First-principles data

formula & symmetry & case & method & remark & result & expt. \\
\hline
Sb(BF₄)F₄ & Cmcm & (010) face & HSE06, as a correction to r²SCAN+rVV10 & - & ionization energy (HSE06) 12.11 eV; HSE06 electron affinity 5.08 eV & - \\
Li₂O (lithium oxide) & Fm3̄m & - & r²SCAN & - & compression modulus 87 GPa & bulk modulus 89 GPa (room temperature or extrapolated to static limit) \\
Sr₂AsBr & R3̄m & - & r²SCANh & - & theoretical smallest direct band-gap energy Eg,dir 2.30 eV; theoretical band gap including spin-orbit coupling 2.20 eV; theoretical density 4.12 g/cm3; formation energy ΔEcp relative to the most competing phases -39 meV atom⁻¹ & - \\
La₅Ge₃ & P6₃/mcm & (101̄2) face & PBEsol & - & work function φ 2.96 eV & - \\
CuAs₂O₆ & C2/m & (001) face & r²SCAN+U+rVV10 & - & E_surf 0.95 J/m^2 & - \\
CaZnOS (calcium zinc oxysulfide) & P6₃mc & - & r²SCAN+rVV10 & no self-trapped carrier was found & self-trapping energy of the hole polaron 0.00 eV & - \\
Mg₈MnSc₁₅O₃₂ & C2/m & - & PBE0 & the magnetic order is undecided & net magnetization 0.07 μB/atom & - \\
Sn₃O₄ (tritin tetroxide) & P2₁/c & Sb_{Sn} & r²SCAN+rVV10, against HSE06's band edges & - & ionisation energy of the defect's deepest level with respect to the closer band edge 0.35 eV; dopant donor level below the CBM 0.35 eV; acceptor level position above Ev 2.44 eV & - \\
Lu3Al5O12 & Ia-3d & - & r²SCAN & - & dimensionless Fröhlich parameter α (electrons) 2.93; Eb of the large electron polaron 220.2 meV; phonon-renormalised electron mass (Fröhlich polaron) 1.844 m0; optical dielectric constant entering the Fröhlich polaron model 3.43; total (electronic + ionic) dielectric constant used for polaron modeling 11.7; mean longitudinal optical phonon energy ħω_LO 72 meV & - \\
TiAu4 & I4/m & - & r²SCAN & - & shear modulus G 44 GPa; Young's modulus E 121 GPa & - \\
orthorhombic manganese orthovanadate & - & - & r²SCAN+U+rVV10 & - & shear modulus G 52 GPa; Young's modulus E 134 GPa & - \\
ordered BeGe₀.₅Si₀.₅N₂ & I4̄ & v_{Si} & r²SCAN, against HSE06's band edges & - & donor level below the CBM 2.52 eV; acceptor level position above Ev 2.40 eV; ionisation energy of the defect's deepest level with respect to the closer band edge 2.32 eV & - \\
HfVAs & I4/mmm & - & r²SCAN & - & shear modulus G 71 GPa; Young's modulus E 185 GPa & - \\
CrMn2B4 & Immm & - & r²SCAN & - & theoretical density 6.01 g/cm3; formation energy ΔEcp relative to the most competing phases 2 meV atom⁻¹; cohesive energy of the solid 5.38 eV/atom; D(EF) 0.37 per eV per atom & - \\
AgCuZnSnTe₄ & I4̄ & - & HSE06 & - & theoretical smallest direct band-gap energy Eg,dir 0.65 eV & - \\
hafnium tin carbide MAX phase & - & (0001) face & r²SCAN & on the Hf side of (0001), with the saddle 0.65 eV below the gas & ΔE‡_diss from H₂O(g) (r²SCAN) 0.00 eV & - \\
TaV₂C₂ & R3̄m & Nᵢ & r²SCAN & - & binding energy of a single interstitial N atom 1.13 eV; relaxation volume Ω_rel of an interstitial nitrogen atom 3.0 Å³; net cell magnetic moment change ΔM for one added N atom 0.00 Bohr magnetons & - \\
BaYAgSe₃ & Cmcm & - & HSE06 & - & formation energy per atom -1.77 eV/atom & - \\
Ag₂HgSI₂ & Cmc2₁ & - & derived from HSE06, and from the study of doping limits (r²SCAN+rVV10, against HSE06's band edges) & - & Fermi energy range ΔEF between the two doping limits 1.00 eV & - \\
Ca₂V₂O₇ (calcium pyrovanadate) & P1̄ & - & DD-RSH-CAM & - & theoretical E_gap 6.35 eV & band gap 2.67 eV (powder, UV-visible absorption edge) \\
GdNi5 & P6/mmm & - & r²SCAN & - & theoretical density 9.34 g/cm3; formation energy ΔEcp relative to the most competing phases -30 meV atom⁻¹; cohesive energy of the solid 4.82 eV/atom; D(EF) 0.71 per eV per atom & density 9.07 g/cm³ (CaCu5 type, X-ray density from lattice constants) \\
Ag₂CdGeTe₃Se & P1 & (010) face & r²SCAN & - & E_surf 0.26 J/m^2 & - \\
Fe₄GeAs₃ & Pm & - & r²SCAN & - & cell volume per atom 13.9 Å³ per atom & - \\
Hf3SiN2 & P63/mmc & - & r²SCAN & - & formation energy per atom -1.44 eV/atom & - \\
Cu2InBSe4 & I-4 & interstitial Li & a hydrogen-like model (on r²SCAN's band mass) & a hydrogen-like estimate & donor ionisation energy EC − ED calculated with HSE06 0.01 eV; deepest defect level from the nearest band edge (HSE06) 0.01 eV & - \\
Ca₂Al₇ & R3̄m & - & LDA & - & formation energy per atom -0.23 eV/atom & - \\
CdBeTe₂ & I4̄2d & v_{Te}×, Te-rich conditions & r²SCAN+rVV10 & - & ΔEf 2.97 eV & - \\
TaTeS & P3̄m1 & - & r²SCAN+D4 & - & formation energy per atom -0.75 eV/atom & - \\
BaIn₂Te₄ & Cccm & - & derived from HSE06, and from the study of doping limits (r²SCAN, against HSE06's band edges) & - & Fermi energy range ΔEF between the two doping limits 1.79 eV & - \\
ThNi3B & Imma & (121) surface, no spin & r²SCAN+rVV10 & - & E_surf 2.12 J/m^2 & - \\
LiMoN₂ & R3m & - & r²SCAN & - & cell volume per atom 9.6 Å³ per atom & - \\
AgCu₁₆Hg₈Si₇Te₂₄S₈ & Cm & - & r²SCAN+rVV10 & - & compression modulus 58 GPa & - \\